Simulation summary

Ga4N3P (space group P-43m) by RPBE => volume 14.1 Å³ per atom
CdS2V2O10 (space group Fddd) by PBE+U => lattice constant a 7.577 Å, lattice constant b 11.76 Å, lattice constant c 16.41 Å
BiSbSe3, sheet by PBE+D3(BJ) => ionization potential 5.72 eV
Ni4TiZrSi4 (space group Cmmm) by MACE-MPA-0 (machine-learned potential) => shear modulus (Hill average) 83.75 GPa, Young's modulus (Hill average) 215.9 GPa, Poisson's ratio (Hill average) 0.289, longitudinal speed of sound in a polycrystal 6.851 km/s, transverse speed of sound in a polycrystal 3.732 km/s, elastic Debye temperature 521.4 K
NaH2AlCO5 (space group Imma) by DFT-PBEsol (remark: doubtful) => hole mass (harmonic mean over directions) 4.073 m_e
h-BN by HSE06@PBE => calculated smallest direct gap 4.857 eV [measured: BN (hexagonal (layered), P63/mmc): smallest direct gap = 6.42 eV (film, 300 K, photocurrent excitation spectroscopy)]
KLiSnN2 (space group P-4m2) by DFT-r2SCAN => calculated band gap 0.78 eV
breithauptite (NiSb) (space group P63/mmc), +2% biaxial strain in the (0001) plane by DFT-r2SCAN => calculated band gap 0.00 eV
Bi4S3Te3 (space group R3m), under biaxial strain of +4.5% in the (001) plane, other dimensions fixed by PBE+D3(BJ) => energy relative to the unstrained cell 36.25 meV/atom, mean in-plane stress, positive in tension 4.009 GPa
C5Si4Ta (space group Cm) by PET-OMat-S (machine-learned potential) => volume 11.2 Å³ per atom
Ge2PbSeTe2 (space group P1) by DFT (LDA) => mean electron effective mass 0.28 electron masses
BiTe (space group R-3m) by DFT (LDA) (remark: doubtful: it includes the strain energy of another functional's geometry) => energy relative to the P-3m1 structure 99.70 meV/atom
CuPt-ordered GaInSb2 by DFT-PBEsol => lattice constant a 4.467 Å, lattice constant c 21.94 Å, density 5.624 g/cm³, mean distance to the nearest neighbour 2.694 Å, shortest distance from In to its first shell of neighbours 2.777 Å, longest distance from In to its first shell of neighbours 2.818 Å
GeS, two-dimensional (2D) nanosheet by DFT-PBE => calculated smallest direct gap 1.892 eV
Cd2MgSTe2 (space group Imm2), under biaxial strain of +3% in the (100) plane, other dimensions fixed by DFT (LDA) => energy relative to the unstrained cell 17.58 meV/atom, mean in-plane stress, positive in tension 3.063 GPa
TiCoNi2Si4 (space group Pm) by WC => density of states within about 0.2 eV of the Fermi level 0.565 states/eV per atom